{"compound": "hexagonal ScZnIn(101̄0)", "space_group": "P6̄2m", "system": "19.7 Å slab", "method": "r2SCAN+SOC", "remark": "doubtful: it includes the strain energy of another functional's geometry", "γ_surf [J/m2]": 1.20}
{"compound": "tetragonal RaAgPoF(100)", "space_group": "P4/nmm", "system": "9.4 Å slab", "method": "HSE06", "γ_surf [J/m2]": 0.30}
{"compound": "rhombohedral PtAgCu₂", "space_group": "R3̄m", "method": "PET-OMat-S (machine-learned potential)", "bulk modulus [GPa]": 147}
{"compound": "rhombohedral Y₃C(112̄0)", "space_group": "R3̄m", "system": "8.9 Å slab", "method": "optB88-vdW", "theoretical VBM–CBM gap [eV]": 0.00}
{"compound": "tetragonal Ba₂ThS₆(100)", "space_group": "P4₂/nmc", "system": "5.5 Å slab", "method": "HSE06", "theoretical minimum direct energy gap [eV]": 3.059, "expt.": "bulk Ba2ThS6 (P42/nmc): band gap = 2.46 eV (optical measurement)"}
{"compound": "triclinic MgMnVP₂O₈F₂", "space_group": "P1̄", "system": "neutral vacancy on the O sublattice (site 4 of 4), relative to the pure elements, supercell of 30 atoms", "method": "r2SCAN+rVV10", "E_f [eV]": 4.68}
{"compound": "hexagonal Mn₅Ir(101̄0)", "space_group": "P6̄2m", "system": "7.6 Å slab", "method": "r2SCAN", "vacuum work function [eV]": 4.37}
{"compound": "triclinic Ge₂SbSe₃", "space_group": "P1̄", "system": "neutral vacancy on the Ge sublattice (3-fold site), supercell of 36 atoms", "method": "HSE06", "mean density of states in a window of roughly ±0.4 eV centred on E_F [states/eV per atom]": 0.197}
{"compound": "MoVS3Se", "space_group": "Pm", "system": "sheet, 2 layers", "method": "HSE06+D3(BJ)", "remark": "doubtful", "vacuum work function [eV]": 5.76}
{"compound": "tetragonal Pd₃AgCu₂", "space_group": "P4/mmm", "system": "neutral antisite Ag on the Cu sublattice, relative to the pure elements, supercell of 24 atoms", "method": "optB86b-vdW", "remark": "doubtful: it includes the strain energy of another functional's geometry", "E_f [eV]": 0.53}
{"compound": "orthorhombic ZnO", "space_group": "Pnma", "method": "HSE06", "V/N [Å³ per atom]": 12.3, "expt.": "ZnO (P63mc): volume = 11.90 Å³/atom (293 K, diffraction)"}
{"compound": "orthorhombic Hf₂TiSiO₈", "space_group": "Cmm2", "system": "neutral vacancy on the O sublattice (site 3 of 4), relative to the pure elements, supercell of 24 atoms", "method": "PBEsol", "remark": "doubtful: the cell isn't fully relaxed", "E_f [eV]": 6.11}